With DFT-PBEsol, we obtain for GaAl₅P₂Sb₄ (space group No. 8) (+3% [010] uniaxial strain) an electron band mass of 0.28 m_e. With DFT-PBEsol, we obtain for ordered AlAs₀.₈Sb₀.₂ (space group No. 119) ((001) biaxial strain, ε = +0.5%) (remark: doubtful) a static k value of 12.2. Calculations on TiNb₃Co₈ (space group No. 115) ((001) biaxial strain, ε = -1.5%) with PBE+rVV10L yield a mean density of states in a window of roughly ±0.4 eV centred on EF of 1.530 states/eV per atom, a spin polarization ratio near the Fermi energy of -7.98 % and a maximum spin magnetic moment on a single atom of 0.316 μB. Calculations on GaAl3O6 (space group R-3) (+2% biaxial strain in the (0001) plane, other dimensions held) with MACE-MPA-0+D3(BJ) (machine-learned potential) yield an E_strained − E_unstrained of 13.03 meV per atom and a half-trace of the in-plane stress tensor (compression negative) of 10.71 GPa. Calculations on AgCu2Br3 (space group I-4m2) with GFN1-xTB (tight binding) yield a softest optical mode frequency at q = 0 (negative if unstable) of 39.15 1/cm. Calculations on CsBr (space group No. 225) (same cell size and shape as CsCl) with DFT-PBEsol (remark: doubtful) yield a harmonic mean of the directional hole effective masses of 1.291 m_e. With DFT-PBE, we obtain for VTaC₂ (space group No. 166) an a of 3.081 Å, a unit-cell edge length c of 14.89 Å, a volumetric mass density of 10.41 g/cm^3, an average nearest-neighbor distance of 2.153 Å, a min. Ta–1NN distance of 2.202 Å and a distance from tantalum to the furthest atom in its first coordination sphere of 2.202 Å. With mBJ, we obtain for Ga₆PAs₄Sb (space group No. 146) a harmonic mean of the directional hole effective masses of 0.203 m_e. Calculations on wurtzite BP (at a pressure of 2.5 GPa) with DFT (LDA) yield a mean atomic volume of 11.2 Å³ per atom. In experiments on BP (F-43m) at ambient pressure, the volume is 11.77 Å³/atom (diffraction). Calculations on ordered SnS₀.₅Se₁.₅ (space group No. 164) with DFT-r2SCAN (remark: doubtful: it includes the strain energy of another functional's geometry) yield an enthalpy of formation of -0.12 eV atom⁻¹. With DFT-PBEsol, we obtain for Na₆CSe (space group No. 166) a mean density of states in a window of roughly ±0.2 eV centred on EF of 0.477 states/eV per atom. Calculations on Sn₃ZnO₄ (space group No. 160) (at a pressure of 1 GPa) with rev-vdW-DF2 yield an a of 3.721 Å, a unit-cell edge length c of 33.40 Å, a volumetric mass density of 6.040 g/cm^3 and an average nearest-neighbor distance of 2.149 Å. Calculations on ordered Mg₀.₅Hg₀.₅Se (space group No. 166) with DFT-PBEsol yield a calculated bandgap of 0.00 eV. Calculations on InTe (space group P63/mmc) (+1.6% uniaxial strain along [11-20], other dimensions held) with HSE06@PBE yield a calculated smallest direct gap of 0.698 eV. Measurements on InTe (P63/mmc) find a band gap of 1.8 eV (film, 2 layers, scanning tunnelling spectroscopy). Calculations on wurtzite GaBi with DFT-PBE yield a mean atomic volume of 33.3 Å³ per atom. With DFT-r2SCAN, we obtain for Li₃SbO₄ (space group No. 31) a calculated smallest direct gap of 3.278 eV.